formula & symmetry & system & theory & remark & result & measured \\
\hline
MnIrPt2 & P4/mmm & - & HSE06 hybrid DFT & not the ground state & calculated energy band gap 0.00 eV & - \\
NbNi3 & P63/mmc & - & SevenNet-l3i5 (machine-learned potential) & - & cell volume per atom 12.4 Å³/atom & NbNi3 (Pmmn): volume 12.32 Å³/atom (diffraction) \\
NaSrHgBi & F-43m & - & r2SCAN meta-GGA & - & CBM effective mass 0.20 mₑ & - \\
wolframite-type InVO4 & P2/c & - & r2SCAN meta-GGA & - & mean interatomic distance between indium and its 6 nearest neighbouring atoms 2.179 Å & - \\
RuIn2 & P4/mmm & - & MACE-MPA-0 (machine-learned potential) & - & cell volume per atom 21.6 Å³/atom & - \\
BaAu3Ga & I4mm & - & r2SCAN meta-GGA & - & density of states within about 0.4 eV of the Fermi energy 0.404 states/eV per atom & - \\
VCrW6 & Pmmn & 2 + 2 superlattice & r2SCAN meta-GGA & - & density of states within about 0.4 eV of the Fermi energy 0.465 states/eV per atom & - \\
LaCuHgAu & C2/m & 2:2 superlattice & PET-MAD-S 1.6 (machine-learned potential) & - & enthalpy of formation -0.41 eV/atom & - \\